Simulation summary

| Compound | Space group | Case | Method | Remark | Result | experiment |
|---|---|---|---|---|---|---|
| PtNiSi | P6_3/mmc, #194 | at 10 gigapascals | PBEsol | - | DOS at the Fermi level 0.516 states/eV per atom | - |
| TiBiMn2O6 | R3, #146 | - | revPBE | - | DOS at the Fermi level 0.486 states/eV per atom; spin polarisation near the Fermi level -100 %; largest local magnetic moment (spin contribution) 4.406 μB | - |
| Zr2CN | P4/mmm, #123 | +1.5% strain applied along the [100] axis | LDA | - | DOS at the Fermi level 0.245 states/eV per atom; avg. Fermi velocity vF 7.896 10⁵ m/s | - |
| YHfZr3AlN2 | P3m1, #156 | at 5 gigapascals | PBEsol | - | DOS at the Fermi level 0.592 states/eV per atom | - |
| IrPtSi2 | Pmn2_1, #31 | using the IrNiSi2 cell parameters | LAK | - | DOS at the Fermi level 0.114 states/eV per atom | - |
| pyrolusite (manganese dioxide) | - | under biaxial strain of -1.2% in the (001) plane | PW91 | - | DOS at the Fermi level 0.248 states/eV per atom; largest local magnetic moment (spin contribution) 2.362 μB | unstrained MnO2 (rutile, P42/mnm): ordered moment = 2.34 μB (for Mn, neutron scattering) |
| MAX-phase Ti2CGe | - | - | PBE | doubtful | DOS at the Fermi level 0.395 states/eV per atom | - |
| YCd2Si2 | P-3m1, #164 | - | r²SCAN | - | DOS at the Fermi level 0.323 states/eV per atom | - |